According to PET-MAD-S 1.6 (machine-learned potential), Fr2AsOCl4F (space group I4mm) (remark: without LO-TO splitting) has a top optical phonon of 820 cm⁻¹. At the DFT-r2SCAN level, Ti3TaMoAl (space group I4/mmm) shows a density of 7.498 g/cm³, a mean distance to the nearest neighbour of 2.751 Å, a lattice constant a of 4.618 Å, a lattice constant c of 18.59 Å and a mean distance from the Ta site to its 14 nearest neighbours of 2.959 Å. At the DFT-PBEsol level, ordered Mg0.25Zn0.75GeO3 (space group C2) shows a transverse speed of sound in a polycrystal of 3.093 km/s and an elastic Debye temperature of 460.3 K. According to DFT (LDA), La2GaTe (space group Cmcm) has a density of states within about 0.2 eV of the Fermi level of 0.832 states/eV per atom. According to DFT-PBEsol, Mg2CdSnTe4 (space group P2/m) has a volume of 27 Å³ per atom. According to r²SCAN+rVV10+SOC, ordered Si0.5Ge0.3Sn0.2 (space group R3m) (1 GPa) has a density of states within about 0.2 eV of the Fermi level of 0.055 states/eV per atom. According to DFT-r2SCAN, D019 lanthanum trialuminide has a lattice constant a of 6.718 Å, a lattice constant c of 4.596 Å, a density of 4.064 g/cm³ and a mean distance to the nearest neighbour of 2.864 Å. As measured, LaAl3 (P63/mmc) has a = 6.662, c = 4.609 Å (powder, X-ray diffraction) and a density of 4.12 g/cm³ (X-ray density). According to CHGNet 0.3.0 (machine-learned potential), β′-molybdenum trioxide (ε_biax = +2% in the (001) plane) (remark: doubtful) has an energy relative to the unstrained cell of 0.675 meV/atom and a mean in-plane stress, positive in tension of 0.818 GPa. According to DFT-r2SCAN, WRuCu2 (space group I4/mmm) has a resistivity at 300 K of 18 μΩ cm. At the DFT-PBEsol level, K6B2Sb2AsP (space group P1) shows a hole mass (harmonic mean over directions) of 0.937 m_e, a shear modulus (Hill average) of 6.90 GPa, a Young's modulus (Hill average) of 18.14 GPa, a highest zone-centre vibration of the computed cell of 1020 cm⁻¹, an energy of mixing from K6B2AsP3 and K6B2Sb3As in the P1 structure of -1.795 meV/atom and a Poisson's ratio (Hill average) of 0.316. At the DFT-HSE06 level, CsGaTe2 (space group C2/c) shows a theoretical smallest direct gap of 2.454 eV. According to DFT-HSE06, VTlF3 (space group Pm-3m) (remark: doubtful: two programs disagree under PBEsol) has a highest zone-centre vibration of the computed cell of 485.4 cm⁻¹. At the vdW-DF3-opt1 level, KCs4CuO2Se (space group P4/mmm) shows a volume of 33 Å³ per atom. At the SCAN+rVV10 level, ordered CdSe0.2Te0.8 (space group Imm2) shows a volume of 33 Å³ per atom. According to DFT-HSE06, MgGa2GeN4 (space group I-42m) ([001] axis strained uniaxially by -1.5%) (remark: without LO-TO splitting) has a top optical phonon of 748 cm⁻¹. According to SevenNet-l3i5+D3(BJ) (machine-learned potential), YInO2S (space group P4mm) has a bulk modulus of 83 GPa. According to r²SCAN-L, CaAlAg4 (space group F-43m) has a volume of 20 Å³ per atom. According to DFT-HSE06, ZrRhNiCu (space group Pmmm) has a volume of 14 Å³ per atom. According to RPA@r²SCAN, IrRhCdGa (space group F-43m) has an energy of formation of -0.3 eV per atom. According to DFT (LDA), Sn3Se4Te2 (space group P3m1) has a density of states within about 0.2 eV of the Fermi level of 0.261 states/eV per atom. At the DFT-r2SCAN level, Sc4Ag4Al3Ga (space group Imm2) shows a density of 5.642 g/cm³, a mean distance to the nearest neighbour of 2.736 Å, a lattice constant a of 4.499 Å, a lattice constant b of 12.81 Å, a lattice constant c of 7.784 Å and a mean distance from Ga to its 3 nearest neighbours of 2.606 Å. According to HISS, AgGeSb (space group P63mc) (remark: doubtful: it relaxed to a cell whose proportions differ from the given one's by over 8%) has a theoretical band gap of 0.0 eV. At the PET-OMAD-S (machine-learned potential) level, Hf2NbZn (space group P4/mmm) (remark: without LO-TO splitting) shows a top optical phonon of 183 cm⁻¹. According to PET-OMat-S (machine-learned potential), orthorhombic palladium monosilicide ([001] axis strained uniaxially by -1.2%) has a volume of 15 Å³ per atom. When unstrained PdSi (Pnma) is measured, the volume is 14.65 Å³/atom (diffraction).